Simulation summary

monoclinic NbP$_{2}$ (niobium diphosphide) (C2/m), (100) surface plane, film 7.7 angstroms in thickness; DFT (r2SCAN); surface energy: 2.3 J/m²
orthorhombic As1 Ga1 In2 Sb2(010) slab (Imm2), film 13.3 angstroms in thickness; DFT-LDA; calculated band gap: 0.0 eV
BaCaPb2Ti4O12 (Amm2); SevenNet-0 (machine-learned potential); shear modulus (Hill average): 39.86 GPa; Young's modulus (Hill average): 98.31 GPa; highest zone-centre vibration of the computed cell: 793.0 cm⁻¹; energy of mixing from BaPbTi2O6 and CaPbTi2O6 in the Pmm2 structure: -2.002 meV/atom; Poisson's ratio (Hill average): 0.233; longitudinal speed of sound in a polycrystal: 4.437 km/s
rhombohedral Bi1 In1 Se3 (R3m), freestanding sheet, thickness 1 layer; PBE+D3(BJ); mean distance to the nearest neighbour: 2.798 Å; height between the outermost atoms: 6.712 Å; lattice constant a: 4.045 Å
rhombohedral Cd1 S4 Te1 Zn4(11$\bar{2}$0) slab (R3m), film 4.0 angstroms in thickness; DFT (PBE); calculated smallest direct gap: 2.556 eV
L21 MnAu$_{2}$Al(110) slab, film 4.5 angstroms in thickness; DFT-LDA; work function: 4.7 eV
TiMoAl6 (P4/mmm), Zr substituting for Ti, under -1.2% of biaxial strain in the (001) plane, 1 in 4; DFT (PBEsol); density of states within about 0.4 eV of the Fermi level: 0.339 states/eV per atom
monoclinic Ge1 Ni1 Pt1 Si1 (P2$_{1}$/m); PET-OMat-S (machine-learned potential) (remark: without LO-TO splitting); highest zone-center phonon frequency: 347 cm⁻¹
orthorhombic Mn1 Pb1 Ti1 Zn1 (Pmm2); PET-OMat-S (machine-learned potential) (remark: without LO-TO splitting); highest zone-center phonon frequency: 207 cm⁻¹
orthorhombic Ta$_{2}$O$_{5}$ (tantalum pentoxide) (Cmmm), neutral interstitial O, simulation box of 28 atoms; DFT (PBEsol); calculated widest gap near the Fermi level: 2.179 eV; calculated gap between filled and empty levels: 2.179 eV [experimental value: undoped Ta2O5 (phase not stated): band gap 3.85 eV (crystalline)]
tetragonal Na2 Nb1 O6 Ta1 (P4/mmm); DFT (PBEsol); bulk modulus: 201 GPa
trigonal Mo2 Nb2 S1 Se7 (P3m1), neutral Mo-on-Se antisite defect (site 1 of 7), simulation box of 36 atoms; GFN1-xTB (tight binding) (remark: doubtful: it relaxed to a cell whose proportions differ from the given one's by over 8%); density of states within about 0.4 eV of the Fermi level: 0.650 states/eV per atom
Br1 Cl1 In2, freestanding sheet; HSE06@PBE (remark: doubtful); electron affinity: 2.3 eV
β-cristobalite silica (I$\bar{4}$2d); DFT (PBEsol); volume: 15 Å³ per atom [experimental value: SiO2 (P3221): volume 13.03 Å³/atom (diffraction)]
monoclinic C1 N1 Nb1 Ti1(010) slab (C2/m), film 7.7 angstroms in thickness; PET-MAD-S 1.6 (machine-learned potential); surface energy: 3.2 J/m²
tetragonal O6 Pb2 Sn1 Ti1 (I4mm); DFT (PBE); hole mass (harmonic mean over directions): 0.724 m_e; elastic constant C11: 203.3 GPa; elastic constant C12: 46.36 GPa; elastic constant C13: 47.94 GPa; elastic constant C33: 50.61 GPa; elastic constant C44: 3.62 GPa
monoclinic Bi1 Sb3 Te6 (Cm), neutral Bi-on-Sb antisite defect (site 3 of 3), 30-atom supercell, referenced to the pure elements; DFT (r2SCAN) (remark: doubtful: it includes the strain energy of another functional's geometry); formation energy: -0.2 eV
chalcopyrite copper gallium diselenide(110) slab, film 5.9 angstroms in thickness; DFT (PBEsol); electron affinity: 4.8 eV [experimental value: CuGaSe2 (I-42d): electron affinity 4 eV]
tetragonal Ge1 In1 Nb1 O8 Si1 (I$\bar{4}$m2); DFT (PBEsol) (remark: doubtful); hole mass (harmonic mean over directions): 1.618 m_e
trigonal Ge8 S3 Se1 Sn4 Te8 (P3m1); DFT (PBE); mean electron effective mass: 0.32 electron masses
monoclinic Al1 As2 Ga1(010) slab (Cm), film 6.0 angstroms in thickness; DFT-LDA; calculated smallest direct gap: 0.889 eV
rhombohedral Cs1 I2 Rb1(11$\bar{2}$0) slab (R$\bar{3}$m), film 5.4 angstroms in thickness; DFT (PBE); mean distance to the nearest neighbour: 3.591 Å; distance between the film's outermost nuclei: 2.631 Å; shortest distance between two atoms: 3.548 Å
In3Al2PAs4 (Cm), Zn substituting for Al (site 2 of 2), 1 in 6; PET-OMat-S (machine-learned potential); substitution energy: 0.8 eV
monoclinic In1 N6 Sc5(100) slab (C2/m), film 6.8 angstroms in thickness; WC (remark: doubtful: it includes the strain energy of another functional's geometry); surface energy: 1.4 J/m²
orthorhombic As1 Nb1 P1 Ta1(010) slab (Imm2), film 3.4 angstroms in thickness; vdW-DF-cx (remark: doubtful: it includes the strain energy of another functional's geometry); surface energy: 2.2 J/m²
monoclinic Al1 As1 In2 N2 (Cm); PET-MAD-S 1.6 (machine-learned potential); formation energy: -0.3 eV per atom
monoclinic hafnium oxide(001) slab (P2$_{1}$/c), film 10.6 angstroms in thickness; HSE06+D3(BJ); ionization potential: 8.2 eV
trigonal Al2 C1 N1 Ti4(10$\bar{1}$0) slab (P$\bar{3}$m1), film 7.8 angstroms in thickness; DFT (PBEsol); mean distance to the nearest neighbour: 2.210 Å; distance between the film's outermost nuclei: 6.892 Å; shortest distance between two atoms: 2.012 Å
tetragonal Ca1 Li2 Si1(110) slab (P4/mmm), film 10.0 angstroms in thickness; PBEsol+D3(BJ); work function: 3.2 eV
monoclinic Cu4 Ge1 Mn2 S8 Si1 (Pm); MACE-MPA-0 (machine-learned potential); formation energy: -0.5 eV per atom
rutile SnO2 (P42/mnm), (001) surface, 6.4 Å film; DFT (r2SCAN); ionization potential: 7.2 eV [experimental value: SnO2 (rutile, P42/mnm): ionisation energy 8.5 eV]
orthorhombic Al2 Cd1 O2 S2 (Imma); DFT (r2SCAN); volume: 14 Å³ per atom